Calculated properties

According to DFT-LDA, MgHgSi2P4 (I-4) (remark: doubtful: it includes the strain energy of another functional's geometry) has a formation energy per atom of -0.28 eV atom⁻¹.
According to DFT (PBEsol), the hafnium titanium nitride HfTi₂N (Cmmm, No. 65) (remark: without LO-TO splitting) has a highest phonon wavenumber at q = 0 (without LO–TO splitting) of 665 cm⁻¹.
At the HISS level, the barium tin oxide Ba₃SnO₄ (I4/mmm, No. 139) shows a lowest q = 0 optical phonon frequency ν_opt (minus sign if imaginary) of -466.0 cm⁻¹.
At the HSE06 hybrid DFT level, Dy₂CN₂O₂ (P3̄m1, No. 164) shows a magnetic moment per atom of 1.43 μ_B/atom.
According to r2SCAN meta-GGA, the francium potassium iodide FrKI₂ (R3̄m, No. 166) (ε_biax = -1.5% in the (0001) plane) has a theoretical Eg^dir of 4.186 eV.
At the DFT (PBEsol) level, TiAg2 (I4/mmm) shows an atomic volume of 16.4 Å^3/atom.
At the HSE06 hybrid DFT level, intermetallic Ag₄LaY (F4̄3m, No. 216) shows a K0 of 65 GPa.
According to PBEsol+DMFT, lithium niobate-type magnesium titanium trioxide has a largest long-lived d-shell local moment in the paramagnetic state of 0.031 μ_B and a largest instantaneous d-shell magnetic moment of 1.172 μ_B.
At the r2SCAN+rVV10 level, tetragonal germanium disulphide (I4̄2d, No. 122) shows an atomic volume of 23.2 Å^3/atom. Experiment gives it a volume of 22.88 Å³/atom (diffraction).
According to r2SCAN meta-GGA, yttrium sesquisulfide (Fddd, No. 70) has an atomic volume of 26.1 Å^3/atom. Experimentally, Y2S3 (P21/m) has a volume of 23.57 Å³/atom (293 K, diffraction).
At the HSE06 hybrid DFT level, NbV₃CN₃ (P3m1, No. 156) (remark: doubtful: the average over energy may be far from the value at the Fermi level itself, and can even change the other way) shows a density of electronic states g(E) within roughly 0.2 eV on either side of the Fermi level of 0.260 states/eV per atom.
At the MACE-MPA-0 (machine-learned potential) level, MgAg2SiSSe3 (Cm) (remark: without LO-TO splitting) shows a highest phonon wavenumber at q = 0 (without LO–TO splitting) of 435 cm⁻¹.
At the DFT (PBEsol) level, NaGaGeBrCl₅ (P1, No. 1) shows a G_Hill of 7.51 GPa, a Young's modulus (Voigt–Reuss–Hill average) of 19.91 GPa, a Poisson's ratio (Hill) of 0.326, a polycrystalline P-wave velocity of 3.075 km/s and a S-wave velocity of the polycrystalline material of 1.563 km/s.
According to r2SCAN meta-GGA, Ag₂SbOF₅ (Imm2, No. 44) has a formation energy per atom of -1.72 eV atom⁻¹.
According to LDA (VWN), Pb₂STe (R3̄m, No. 166) (at p = 2 GPa) has a theoretical bandgap energy of 0.37 eV.
At the MS-PBEl level, the copper silicide Cu₃Si₂ (R3̄m, No. 166) shows a density of electronic states g(E) within roughly 0.2 eV on either side of the Fermi level of 0.258 states/eV per atom.
At the r2SCAN meta-GGA level, Hf2TiCN2 (I4/mmm) shows a formation energy per atom of -1.75 eV atom⁻¹.
According to HSE06 hybrid DFT, La₄SnSeS₂ (I4̄m2, No. 119) has a polycrystalline P-wave velocity of 4.512 km/s, a S-wave velocity of the polycrystalline material of 2.568 km/s and a θD^el of 277.9 K.
At the DFT (PBEsol) level, the titanium gallium boride Ti₃GaB (Pm3̄m, No. 221) shows a theoretical bandgap energy of 0.00 eV.
According to SCAN+rVV10, ZrTi2Pt3Si3 (P3m1) (-2% biaxial strain in the (0001) plane) has a theoretical Eg^dir of 1.655 eV.
At the DFT (PBEsol) level, SrAl4S7 (C2/c) (+1% uniaxial strain along [010]) (remark: without LO-TO splitting) shows a highest phonon wavenumber at q = 0 (without LO–TO splitting) of 517 cm⁻¹.
According to DFT (PBEsol), intermetallic CrMoPd₈ (P4/m, No. 83) (remark: not the ground state; without LO-TO splitting) has a highest phonon wavenumber at q = 0 (without LO–TO splitting) of 223 cm⁻¹.
According to EAM (force field), intermetallic Ni₂Al (Cmc2₁, No. 36) has a lowest q = 0 optical phonon frequency ν_opt (minus sign if imaginary) of 79.80 cm⁻¹.
At the MACE-MPA-0 (machine-learned potential) level, BaCuSn2 (R-3m) shows a formation energy per atom of -0.38 eV atom⁻¹.
According to DFT (PBEsol), TiSiC₂ (P3m1, No. 156) has a lowest q = 0 optical phonon frequency ν_opt (minus sign if imaginary) of 201.2 cm⁻¹.
According to BEEF-vdW, intermetallic NbMo₅Pt₂ (P4̄m2, No. 115) has an atomic volume of 16.1 Å^3/atom.
At the HISS level, intermetallic MnCu (P4/mmm, No. 123) shows a theoretical bandgap energy of 0.00 eV.
According to DFT (PBEsol), the hafnium zirconium rhodium antimonide HfZrRh₂Sb₂ (R3m, No. 160) has a static dielectric constant ε0 of 22.1.
At the DFT-LDA level, the yttrium scandium indium nitride YScIn₂N₄ (I4/mmm, No. 139) (at p = 4 GPa) shows an atomic volume of 12.3 Å^3/atom.
According to DFT (PBEsol), the magnesium cadmium telluride MgCd₄Te₅ (R3m, No. 160) has an atomic volume of 34.0 Å^3/atom.
According to r2SCAN meta-GGA, the lithium copper aluminum telluride LiCuAl₂Te₄ (I4̄, No. 82) (remark: doubtful) has an electron effective mass of 0.20 m_e.
According to HSE06 hybrid DFT, NbNi6Sn (P4/mmm) has a K0 of 201 GPa.